DFT results

Compound & Space group & Method & Volume per atom [Å³ per atom] & expt. \\
\hline
monoclinic Cr₂VTe₄ & C2/m, no. 12 & GGA-PBE & 25 & - \\
arsenolamprite (As) & - & LDA & 22 & volume = 22.13 Å³/atom (diffraction) \\